alpha-NaS by PET-OMat-S (machine-learned potential) -> volume 22.9 Å³ per atom [experimental value: NaS (R-3m): volume = 26.23 Å³/atom (diffraction)]
ScTeCl, 2D sheet by rSCAN (remark: doubtful: it includes the strain energy of another functional's geometry) -> formation energy -1.59 eV per atom
AlInPAs [R3m] by GW (G₀W₀@PBE) -> computed smallest direct gap 1.520 eV
GeSi$_{3}$ [Pmc2$_{1}$], +4.5% shear strain between [001] and [100] by HSE06 -> computed smallest direct gap 0.919 eV
Ga$_{2}$InN$_{3}$ [I$\bar{4}$m2] by GFN1-xTB (tight binding) -> lowest optical phonon at the zone centre (negative if imaginary) 89.21 cm⁻¹
VSnS$_{4}$ [P$\bar{6}$m2] by LDA (remark: doubtful: it includes the strain energy of another functional's geometry) -> formation energy -0.62 eV per atom
Al2AsSb [R3m] by r2SCAN -> formation energy -0.40 eV per atom
wurtzite InSb by PBE -> bulk modulus 37 GPa [experimental value: InSb (zincblende, F-43m): bulk modulus = 47.4 GPa]